Calculated properties

[BLYP] Al2O4Zn spinel (Fd-3m): ΔH_f = -2.76 eV atom⁻¹; vs measured: formation enthalpy = -493.6 kcal/mol, or -3.058 eV/atom (gahnite, 298 K)
[SCAN] α-InCl (P213): a-axis length = 12.357 Å; vs measured: a = 12.368 Å (cubic)
[LDA] LaPd2As2 (I4/mmm): a-axis length = 4.249 Å, lattice parameter c = 10.278 Å
[r2SCAN0] full-Heusler GeRu2V: calculated minimum direct band gap = 1.58 eV
[AM05] Bi2Hg3S2Cl8 (C2/m): a-axis length = 13.041 Å, b lattice parameter = 7.501 Å, lattice parameter c = 9.460 Å, angle between the a and c axes = 117.33 deg; vs measured: a = 12.938, b = 7.383, c = 9.261 Å (on the paper's own axes)
[LDA] alpha-TeO2 (P41212): ε_inf = 6.17; vs measured: electronic permittivity = 5.38 (alpha, tetragonal paratellurite, single crystal, along c, 300 K, FT-IR reflectance)
[rev-vdW-DF2] C15 TaCo2 (Fd-3m): V/N = 12.4 Å³/atom; vs measured: volume = 12.59 Å³/atom (diffraction)
[HSE06 with spin-orbit coupling] tetragonal BaTiO3 (P4mm), on the r2SCAN structure: calculated E_g = 3.31 eV; vs measured: band gap = 3.25 eV
[HSE06, corrected for spin-orbit coupling] monoclinic Bi3FeMo2O12 (C2/c): calculated E_g = 3.55 eV
[GGA-PBEsol] CoSb3 skutterudite: V/N = 22.7 Å³/atom; vs measured: volume = 23.69 Å³/atom (diffraction)
[AM05] orthorhombic LuNi (Pnma): ΔH_f = -0.45 eV atom⁻¹; vs measured: formation enthalpy = -94.59 kJ/mol (powder, high-temperature direct synthesis calorimetry)
[r²SCAN] LiCa3OsO6 (R-3c): calculated minimum direct band gap = 1.47 eV